First-principles data

Compound; Symmetry; System; Theory; Result; lab value
SbBr₃; C2/m, #12; atomically thin sheet, 1-layer; PBEsol+D3(BJ); electron affinity 4.29 eV; -
gallium selenide GaSe; P6̄m2, #187; atomically thin sheet, 2 ML; r2SCAN+D3(BJ); calculated smallest direct gap 2.015 eV; bulk GaSe (2H epsilon layered hexagonal, P-6m2): smallest direct gap 2.02 eV (300 K, optical absorption)